crystal; symmetry; case; functional; remark; result; lab value
SnAl2; Immm; -; PET-MAD-S 1.6 (machine-learned potential); -; cell volume per atom 19.7 Å³/atom; -
LiZnP; F-43m; -; PBE; -; electron effective mass m* 0.32 m0; -
In7GaTeSe7; P3m1; -; LDA; doubtful: it includes the strain energy of another functional's geometry; E_f -0.45 eV atom⁻¹; -
ScMo2Cr; P2/m; -2% biaxial strain parallel to (100); PBE; -; cell volume per atom 15.5 Å³/atom; -
lead zirconate; Pnma; uniaxial strain ∥ [010]: +2%; PBE; -; electron effective mass m* 0.42 m0; -
Zn2SiO4; I-42d; -1.5% biaxial strain in the (001) plane; rigid-ion Morse (force field); -; cell volume per atom 11.2 Å³/atom; unstrained Zn2SiO4 (R-3): volume = 12.46 Å³/atom (diffraction)
VWO5; Pmn2_1; -; PBE; doubtful; maximum local spin moment 0.791 μ_B; -
L12 Pt3In; Pm-3m; -; LDA; -; "average DOS within approximately ±0.2 eV of the Fermi level 0.760 states/eV per atom; Fermi velocity averaged over the Fermi surface 3.919 10⁵ m/s"; -
HfTiIr4; F-43m; -; PET-MAD-S 1.6 (machine-learned potential); -; E_f -0.60 eV atom⁻¹; -
InAlP2; P3m1; -1% biaxial strain parallel to (11-20); PET-MAD-S 1.6 (machine-learned potential); -; cell volume per atom 22.8 Å³/atom; -
gallium(II) sulfide; -; sheet, +4.8% equibiaxial in-plane strain; r2SCAN; -; computed minimum direct band gap 2.019 eV; -
CdSnO2; P4mm; P = 2 GPa; r2SCAN+D3(BJ); -; computed energy gap 0.54 eV; -